Task: estimate the hybrid DFT (HSE06) result for InN (space group P6̄m2, no. 187).
Answer: theoretical E_gap 0.00 eV
When InN (P63mc) is measured, the band gap is 0.7 eV (photoluminescence).

Task: estimate the MS-PBEl result for BaRh₂GaAs (space group I4mm, no. 107) (-1% biaxial strain parallel to (100)).
Answer: density of states within about 0.2 eV of the Fermi energy 0.260 states/eV per atom

Q: What does r2SCAN+D3(BJ)-ATM give for Y₄Se₃SCl₄ (space group Fmm2, no. 42)?
A: The theoretical E_gap is 2.84 eV.

Task: estimate the r2SCAN+D3(BJ)-ATM result for Ca2Cd2SiGe (space group Imma).
Answer: heat of formation -0.46 eV atom⁻¹